DFT results

1. RbLi₂AsBr₆ in #148: SCAN+rVV10 calculated energy band gap 3.4 eV
2. Y2LuAlO in P4/mmm, at 10 GPa: vdW-DF2 average volume per atom 20 Å^3/atom
3. V₄GaAlN₂ in #187: HSE06 density of states N(E) averaged over approximately E_F ± 0.2 eV 0.459 states/eV per atom
4. Ca₂AgSn in #225: vdW-DF-cx density of states N(E) averaged over approximately E_F ± 0.2 eV 0.419 states/eV per atom, mean Fermi velocity ⟨v_F⟩ 5.886 10⁵ m/s
5. Ru2CuAg in Pmmm: LDA formation energy per atom 0.5 eV atom⁻¹
6. Ba₂ReH₇ in #8: HISS+SOC average volume per atom 14 Å^3/atom
7. L10 FeCo in #123: r2SCAN average volume per atom 11 Å^3/atom [experimental value: FeCo (Pm-3m): volume 11.66 Å³/atom (diffraction)]
8. Co₄Al₅Si₃ in #215: r2SCAN calculated energy band gap 0.0 eV
9. L10 VRh: HSE12 density of states N(E) averaged over approximately E_F ± 0.2 eV 0.692 states/eV per atom, mean Fermi velocity ⟨v_F⟩ 6.675 10⁵ m/s
10. HP-bismuth trioxide, biaxial ε_∥ = +1.6%, (101̄0) plane: HSE06 average volume per atom 17 Å^3/atom [experimental value: unstrained Bi2O3 (P-421c): volume 16.88 Å³/atom (diffraction)]
11. InAl₃N₃P in #6: PBEsol (remark: without LO-TO splitting) maximum zone-center phonon frequency (no LO-TO splitting) 711 cm⁻¹
12. AgAlSeS in Cc: r2SCAN m_e* 0.20 m₀
13. tantalum mononitride in #189, biaxial ε_∥ = -0.8%, (0001) plane: r2SCAN (remark: without LO-TO splitting) maximum zone-center phonon frequency (no LO-TO splitting) 716 cm⁻¹
14. Mg₂PAt in #122: r2SCAN static k value 9
15. ordered In₀.₅Al₀.₅P in #156, biaxial ε_∥ = -1.5%, (0001) plane: r2SCAN ε_⊥ (normal to the (0001) plane) 0.740 %
16. ordered Ga₀.₇₅Al₀.₂₅N in #160, under uniaxial strain of -1.6% in the [112̄0] direction: r2SCAN+rVV10 calculated E_g (direct) 2.579 eV [experimental value: Ga0.75Al0.25N (alloy, P63mc): band gap 3.95 eV (film, 106 nm, 300 K, spectroscopic ellipsometry)]
17. gallium niobate in #119: r2SCAN formation energy per atom -2.5 eV atom⁻¹
18. Y4TeSe3At4 in Cm: SCAN+rVV10 average volume per atom 36 Å^3/atom
19. NaCa₂InBr₆ in #146: HSE06 elastic tensor component C44 10.00 GPa, Poisson's ratio ν_H in the Hill approximation 0.332, longitudinal sound velocity v_l (polycrystalline) 3.033 km/s, isotropic aggregate V_S 1.522 km/s, Debye characteristic temperature from elastic data 156.9 K
20. ZnNi2Ga in P4/mmm: r2SCAN volumetric mass density 8.923 g/cm^3, mean distance to the closest neighbouring atom 2.471 Å, lattice parameter a 2.861 Å, lattice parameter c 5.742 Å, average Zn-site bond length (14 nearest neighbors) 2.656 Å
21. RbCdIrBrCl5 in P1: TM m_e* 2.27 m₀
22. PdSnIn₂ in #65: r2SCAN volumetric mass density 7.490 g/cm^3, mean distance to the closest neighbouring atom 2.663 Å, lattice parameter a 5.194 Å, b-axis length 11.64 Å, lattice parameter c 3.336 Å, average In-site bond length (7 nearest neighbors) 3.128 Å
23. V₄Pt in #166: PBEsol frequency of the lowest Γ-point optical mode (negative values denote imaginary frequencies) 151.8 cm⁻¹, ab-plane electron-phonon resistivity at 300 K 30.61 μΩ-cm, phonon-limited resistivity along the c axis at 300 K 23.27 μΩ-cm, λ 0.456, conduction-electron mean free path at 300 K 3.813 nm
24. scandium vanadate in #13: r2SCAN average volume per atom 10 Å^3/atom [experimental value: ScVO4 (I41/amd): volume 11.79 Å³/atom (296 K, diffraction)]